Computed values

r2SCAN run on trigonal TlCsTe in P3m1 finished: cell length a = 5.111 Å, c-axis lattice parameter = 6.150 Å
r2SCAN run on wurtz-stannite CdCu2SiS4 finished: cell length a = 7.610 Å, length of lattice vector b = 6.440 Å, c-axis lattice parameter = 6.239 Å; vs observed: a = 7.609, b = 6.481, c = 6.249 Å (single crystal, 296 K, single-crystal XRD, on the paper's own axes)
PBEsol run on rhombohedral FeMn3Si4 in R3, Ru substitutional on Fe, 1-in-4 replacement finished: cell length a = 6.330 Å, c-axis lattice parameter = 7.730 Å, average distance from the impurity site to the 13 nearest atoms = 2.597 Å, per-atom volume change ΔV/V_0 = 1.376 %
r2SCAN run on tetragonal Zn2CdPbSe4 in I-4 finished: cell length a = 6.180 Å, c-axis lattice parameter = 11.63 Å
r2SCAN run on kesterite-type SnZnCu2S4, P substitutional on S, 1-in-16 replacement finished: cell length a = 5.401 Å, c-axis lattice parameter = 10.88 Å, average distance from the impurity site to the 4 nearest atoms = 2.304 Å, per-atom volume change ΔV/V_0 = 0.079 %
r²SCAN+D3(BJ) run on tetradymite-type Sb2SeTe2 finished: cell length a = 4.194 Å, c-axis lattice parameter = 30.61 Å; vs observed: a = 4.178, c = 29.896 Å (rhombohedral tetradymite, 300 K, hexagonal setting, powder XRD)
r2SCAN run on orthorhombic HfAs in Cmcm finished: cell length a = 3.607 Å, length of lattice vector b = 9.770 Å, c-axis lattice parameter = 13.18 Å, volumetric mass density = 10.87 g/cm3, ⟨d_NN⟩ = 2.677 Å, minimum distance between any two atoms = 2.611 Å
r2SCAN run on tetragonal Al4ZnIr5 in P4/mmm, Si substitutional on Al (8-fold site), 1-in-16 replacement finished: cell length a = 2.991 Å, c-axis lattice parameter = 14.97 Å, average distance from the impurity site to the 8 nearest atoms = 2.548 Å, per-atom volume change ΔV/V_0 = -0.142 %
r²SCAN+rVV10 run on trigonal GeBi4Te7 in P-3m1, Mg substitutional on Bi (site 1 of 2), 1-in-12 replacement finished: cell length a = 4.337 Å, c-axis lattice parameter = 24.25 Å, average distance from the impurity site to the 6 nearest atoms = 3.024 Å, per-atom volume change ΔV/V_0 = -1.447 %
HSE06 run on tetragonal Ni4ZrHf2As4 in I-42m finished: cell length a = 5.756 Å, c-axis lattice parameter = 11.38 Å, volumetric mass density = 8.655 g/cm3, ⟨d_NN⟩ = 2.457 Å, mean interatomic distance between nickel and its 7 nearest neighbouring atoms = 2.487 Å
r2SCAN run on monoclinic Ti4Zr3HfN4 in Pm, C substitutional on N (next to 5 Ti and 1 Zr), 1-in-8 replacement finished: cell length a = 5.187 Å, length of lattice vector b = 3.180 Å, c-axis lattice parameter = 10.35 Å, average distance from the impurity site to the 6 nearest atoms = 2.180 Å, per-atom volume change ΔV/V_0 = 0.771 %
r2SCAN run on Ca4Sn3GeN8 in R-3m finished: cell length a = 6.531 Å, c-axis lattice parameter = 16.43 Å
r2SCAN run on IrGe4 in C2/c finished: cell length a = 5.675 Å, length of lattice vector b = 10.64 Å, c-axis lattice parameter = 5.728 Å
r²SCAN+rVV10 run on HfSn4S3Se7 in P3m1, Fe substituting for Sn (site 3 of 4), 1 in 12 finished: cell length a = 3.745 Å, c-axis lattice parameter = 30.51 Å, average distance from the impurity site to the 6 nearest atoms = 2.406 Å, per-atom volume change ΔV/V_0 = -1.587 %
r2SCAN run on rhombohedral HNiOF in R3m finished: cell length a = 3.068 Å, c-axis lattice parameter = 14.13 Å
r2SCAN run on tetragonal NiYSi in I41md, Co substitutional on Ni, 1-in-10 replacement finished: cell length a = 4.000 Å, c-axis lattice parameter = 13.52 Å, average distance from the impurity site to the 3 nearest atoms = 2.262 Å, per-atom volume change ΔV/V_0 = -0.081 %